First-principles data

| compound | symmetry | case | functional | remark | maximum zone-center phonon frequency (no LO-TO splitting) [cm^-1] | measured |
|---|---|---|---|---|---|---|
| NiMg | Pm-3m | - | MACE-MPA-0 (machine-learned potential) | without LO-TO splitting | 252 | - |
| 1T-niobium(IV) selenide | P-3m1, no. 164 | -3% (0001) biaxial strain | rev-vdW-DF2 | without LO-TO splitting | 313 | - |
| Al2TeSe | R3m, no. 160 | - | rVV10 | without LO-TO splitting | 426 | - |
| hcp elemental tin | P6_3/mmc, no. 194 | at p = 4.5 GPa | BLYP | without LO-TO splitting | 88 | Sn (β-Sn, I41/amd) at ambient pressure: highest zone-centre phonon 132.5 cm⁻¹ (Γ5 mode, neutron scattering) |
| rock-salt lithium chloride | - | -2% (110) biaxial strain | PBEsol | without LO-TO splitting | 254 | LiCl (Fm-3m): highest zone-centre phonon 201 cm⁻¹ (film, far-infrared transmission) |
| B2 ScAg | Pm-3m | - | PBE | without LO-TO splitting | 158 | - |
| germanium(II) selenide | - | 2D form, -1.5% in-plane biaxial strain | PBEsol | without LO-TO splitting | 233 | - |
| TiS2 | P-3m1 | +3% biaxial strain in the (0001) plane | r²SCAN+rVV10 | without LO-TO splitting | 352 | - |
| KAgMnS2 | I-4m2, no. 119 | - | PET-OMat-S (machine-learned potential) | not the ground state; without LO-TO splitting | 249 | - |
| InGaAlSb3 | P3m1, no. 156 | +1.5% (0001) biaxial strain | PBE | without LO-TO splitting | 298 | - |
| iron dibromide | P4_2/mnm, no. 136 | - | vdW-DF-C09 | not the ground state; without LO-TO splitting | 212 | - |
| Ge7Si3 | R3m, no. 160 | - | PBEsol | without LO-TO splitting | 466 | - |
| In2GeSiO7 | Cm, no. 8 | +1.5% biaxial strain in (100), no Poisson relaxation | MACE-MPA-0 (machine-learned potential) | without LO-TO splitting | 988 | - |
| Cu4Cl3Br | P3m1, no. 156 | - | GFN1-xTB (tight binding) | without LO-TO splitting | 253 | - |
| Hg2ZnS2Se | I-4m2 | - | Stillinger-Weber (force field) | without LO-TO splitting | 429 | - |
| zinc-blende SiGe | - | - | LDA | without LO-TO splitting | 415 | Si0.5Ge0.5 (diamond-type random alloy, Fd-3m): highest zone-centre phonon 490 cm⁻¹ (film, 300 K, Raman scattering) |